SnGeSb4Te8 (space group Cm) by PET-OMAD-S (machine-learned potential) => lowest optical phonon at the zone centre (negative if imaginary) -53.44 cm⁻¹
MoSSe, sheet, -1.5% biaxial strain in its plane by PBEsol => lowest optical phonon at the zone centre (negative if imaginary) 135.2 cm⁻¹
cadmium(II) chloride (CdCl₂) (space group R3̄m), (0001) plane strained biaxially by -1% by PBE+D3(BJ) => lowest optical phonon at the zone centre (negative if imaginary) 124.9 cm⁻¹, mean electronic relative permittivity 3.469, long-wavelength refractive index (mean over directions) 1.863, birefringence (extraordinary less ordinary index) -0.172 [lab value: unstrained CdCl2 (R-3m): refractive index = 1.714 (at 589 nm, least principal value)]
GeSi3 (space group R3m), +3% biaxial strain in the (0001) plane, other dimensions held by PET-OMat-S (machine-learned potential) => lowest optical phonon at the zone centre (negative if imaginary) 100.1 cm⁻¹
w-aluminum nitride, (0001) plane strained biaxially by +1.5% by PBEsol => lowest optical phonon at the zone centre (negative if imaginary) 240.8 cm⁻¹, mean electronic relative permittivity 4.614, long-wavelength refractive index (mean over directions) 2.148, birefringence (extraordinary less ordinary index) 0.048 [lab value: unstrained AlN (P63mc): electronic permittivity = 4.6, refractive index = 2.11 (at 1550 nm, 300 K)]
PtNiSi₂ (space group Pmc2₁), under 15 GPa pressure by PBEsol => lowest optical phonon at the zone centre (negative if imaginary) 94.80 cm⁻¹
FeNi₂TeO₆ (space group R3) by PET-OMat-S (machine-learned potential) (remark: not the ground state) => lowest optical phonon at the zone centre (negative if imaginary) 145.7 cm⁻¹
cubic perovskite potassium magnesium trifluoride (space group Pm3̄m), (110) plane strained biaxially by -0.5% by PBE => lowest optical phonon at the zone centre (negative if imaginary) 143.3 cm⁻¹, mean electronic relative permittivity 2.054, long-wavelength refractive index (mean over directions) 1.433 [lab value: unstrained KMgF3 (Pm-3m): electronic permittivity = 1.85 (single crystal, infrared reflectivity at room temperature), refractive index = 1.404 (powder, at 589 nm, grain immersion)]
Ti2MnRh (space group P4/mmm) by PET-OMat-S (machine-learned potential) => lowest optical phonon at the zone centre (negative if imaginary) 156.2 cm⁻¹
InGa₂As₃ (space group P3m1), (101̄0) plane strained biaxially by +0.8% by PBEsol => lowest optical phonon at the zone centre (negative if imaginary) 42.83 cm⁻¹
YSc₂InN₄ (space group I4̄m2), (001) plane strained biaxially by +1% by PBE => lowest optical phonon at the zone centre (negative if imaginary) 104.2 cm⁻¹
1T-tin(IV) selenide, ε_[11̄00] = +0.5%, uniaxial by PBE+D3(BJ) => lowest optical phonon at the zone centre (negative if imaginary) 124.4 cm⁻¹
LaCu₂ (space group P6/mmm) by PBEsol => lowest optical phonon at the zone centre (negative if imaginary) 122.3 cm⁻¹
NbTi₂Mo₃N₆ (space group P3m1) by SevenNet-l3i5 (machine-learned potential) => lowest optical phonon at the zone centre (negative if imaginary) -41.31 cm⁻¹
Li₂SrSnS₄ (space group I4̄2m), under 2 GPa pressure by PBEsol => lowest optical phonon at the zone centre (negative if imaginary) 97.74 cm⁻¹, mean electronic relative permittivity 5.551, long-wavelength refractive index (mean over directions) 2.356, birefringence (extraordinary less ordinary index) -0.052
ordered Mg₀.₅Hg₀.₅S (space group R3m), (0001) plane strained biaxially by -1.5% by PET-MAD-S 1.6 (machine-learned potential) => lowest optical phonon at the zone centre (negative if imaginary) 45.88 cm⁻¹
AuSbS2 (space group P4mm) by revPBE+D3(BJ) => lowest optical phonon at the zone centre (negative if imaginary) 62.40 cm⁻¹
RbYOTe (space group Pmm2), -2.25% biaxial strain in the (001) plane, other dimensions held by PET-OMat-S+D3(BJ) (machine-learned potential) => lowest optical phonon at the zone centre (negative if imaginary) 35.98 cm⁻¹
CsBa2AsBr2 (space group P-6m2), -0.75% biaxial strain in the (0001) plane by PBE => lowest optical phonon at the zone centre (negative if imaginary) 28.94 cm⁻¹
wurtzite CdS (space group P63mc) by PBEsol => lowest optical phonon at the zone centre (negative if imaginary) 44.08 cm⁻¹
ordered W₀.₅Mo₀.₅S₂ (space group P6̄m2) by LDA => lowest optical phonon at the zone centre (negative if imaginary) 32.59 cm⁻¹
WSSe, sheet, +1.5% biaxial strain in its plane by MACE-MPA-0 (machine-learned potential) => lowest optical phonon at the zone centre (negative if imaginary) 173.5 cm⁻¹
B2 RuAl (space group Pm-3m), +3% biaxial strain in the (001) plane by CHGNet 0.3.0 (machine-learned potential) => lowest optical phonon at the zone centre (negative if imaginary) 150.8 cm⁻¹
SrFI (space group P6₃/mmc) by PBEsol => lowest optical phonon at the zone centre (negative if imaginary) 53.94 cm⁻¹
ordered Ge₀.₇₅Si₀.₂₅ (space group P4̄m2), (100) plane strained biaxially by -3% by PET-MAD-S 1.6 (machine-learned potential) => lowest optical phonon at the zone centre (negative if imaginary) 89.97 cm⁻¹
In2CO (space group R3m) by PBE => lowest optical phonon at the zone centre (negative if imaginary) 73.46 cm⁻¹
Pb₂SnS₃ (space group Immm) by r2SCAN => lowest optical phonon at the zone centre (negative if imaginary) -109.6 cm⁻¹
TiRu₂Al (space group P4/mmm), ε_[001] = +2%, uniaxial by PBE => lowest optical phonon at the zone centre (negative if imaginary) 147.8 cm⁻¹
gallium(II) telluride (GaTe), sheet, biaxial strain ε_∥ = +6% by PBEsol => lowest optical phonon at the zone centre (negative if imaginary) 46.46 cm⁻¹
ordered Sn₀.₅Si₀.₅O₂ (space group P4̄2₁m), fixed SnGeO₄ cell by PBE => lowest optical phonon at the zone centre (negative if imaginary) -155.0 cm⁻¹
HfTa₂Nb₂N₅ (space group I4mm) by SevenNet-0 (machine-learned potential) => lowest optical phonon at the zone centre (negative if imaginary) 50.54 cm⁻¹
Pb2SnTiO6 (space group R3m) by SevenNet-l3i5 (machine-learned potential) => lowest optical phonon at the zone centre (negative if imaginary) -74.50 cm⁻¹